Benchmark for talc (Mg3Si4O10(OH)2) (P-1)

Formation energy. Calculations give -2.806 eV/atom with DFT (r2SCAN) and -2.84 eV/atom with r2SCAN+rVV10. Measurements give -1415 kcal/mol, or -2.922 eV/atom (formation enthalpy, 298 K).

Bulk modulus. Calculations give 58 GPa with r2SCAN+rVV10. Experiment gives 35.5 GPa (talc, isothermal, Birch-Murnaghan fit, in situ P-V-T diffraction).

Volume. Calculations give 10.56 Å³/atom with r2SCAN+rVV10 and 10.86 Å³/atom with DFT (r2SCAN). Experiment gives 10.12 Å³/atom (diffraction) and 10.80 Å³/atom (diffraction).